DFT results

| crystal | symmetry | case | method | volume [Å³ per atom] | experimental value |
|---|---|---|---|---|---|
| Co2 Hf3 Zn3 | P-62m | - | r2SCAN | 16.1 | - |
| Au1 Cs4 | Cmmm | - | r2SCAN+rVV10 | 81.1 | - |
| Ba1 Eu1 Nb1 Nd1 O6 | P-1 | - | r2SCAN | 15.2 | - |
| cubic zirconium(II) oxide | - | without spin polarization | r2SCAN | 12.0 | ZrO (Fm-3m): volume = 12.33 Å³/atom (diffraction) |
| Al4 Ge2 Mo3 | C2 | - | r2SCAN | 15.0 | - |
| Ga1 Ge3 Rh4 | R3 | - | r2SCAN | 14.3 | - |
| B4 Cr1 Nd1 | Pbam | without spin polarization | r2SCAN+rVV10 | 10.3 | - |
| Bi2 Ni3 Sb1 | Cmcm | - | r2SCAN | 18.6 | - |
| In3 La5 Mg1 | P6$_{3}$/mcm | - | r2SCAN | 32.2 | - |
| Co8 Fe1 Hf3 | R3m | - | r2SCAN | 13.1 | - |
| Mo1 S32 Ti15 | R-3m | without spin polarization | r2SCANh | 19.5 | - |
| Al2 N1 Sc4 | I4/mmm | - | r2SCAN+rVV10 | 19.5 | - |
| Hf4 N2 Ni1 | Cmcm | - | r2SCAN | 14.4 | - |
| HfPtAl | Pnma | - | r2SCAN | 17.4 | - |
| Se8 V5 | C2/m | - | r2SCAN+rVV10 | 19.3 | - |
| Zr9TiIn2 | P4/mmm | - | r2SCAN | 22.2 | - |
| rock-salt tantalum(III) nitride | - | without spin polarization | r2SCAN | 10.6 | TaN (P6/mmm): volume = 11.28 Å³/atom (diffraction) |
| As2 Rh5 Th1 | Immm | - | r2SCAN | 16.5 | - |
| Cu3 I6 Mn1 O18 | P-1 | - | r2SCAN | 14.6 | - |
| Ga1 Na1 Te2 | I4/mcm | - | r2SCAN | 29.1 | - |
| Ga1 P18 Sb18 Sc35 | P3m1 | without spin polarization | r2SCAN | 22.0 | - |
| MgAl2SiN4 | Pmn21 | - | r2SCAN+rVV10 | 10.5 | - |
| Ba3 O5 V1 | P4/ncc | - | r2SCAN+U | 17.6 | - |
| In6 Pr1 Pt2 Sn1 | I4/mmm | - | r2SCAN+rVV10 | 23.2 | - |